First-principles data

compound & symmetry & system & measured & method & result \\
\hline
Hg$_2$(CN$_2$)Cl$_2$ & P2$_1$/c & - & - & r2SCAN meta-GGA & formation energy -0.11 eV/atom \\
wurtsalt ZnZrN2 & P3m1 & - & - & r2SCAN meta-GGA & magnetic moment 0.00 μB/atom \\
LaNiBN & P4/nmm & - & volume = 13.29 Å³/atom (diffraction) & r2SCAN meta-GGA & volume 13.0 Å³/atom \\
Zr(HPO4)2 & I41cd & - & Zr(HPO4)2 (α): density = 2.62 g/cm³ & r2SCAN meta-GGA & density 2.71 g/cm³; energy above competing phases 2 meV/atom; cohesive energy 5.51 eV/atom \\
LiSrN & P4/nmm & gap: HSE06, wavelength: 589, thickness: 500 & - & r2SCAN+rVV10 with independent particles and HSE06's gap & electronic permittivity by independent particles 5.79 \\
ZrCl$_4$ & P2/c & - & - & HSE06+D3 & magnetic moment 0.00 μB/atom \\
YThCTe & R3m & - & - & GGA-PBEsol & rise of pressure for each kelvin at fixed volume and 300 K by PBEsol 2.62 MPa/K; absolute value of the change of pressure for each kelvin at fixed volume and 300 K by PBEsol 2.62 MPa/K \\
Ga$_2$O$_3$ & P6$_3$/mmc & - & Ga2O3 (C2/m): volume = 10.44 Å³/atom (273 K, diffraction) & r2SCAN meta-GGA & volume 10.2 Å³/atom \\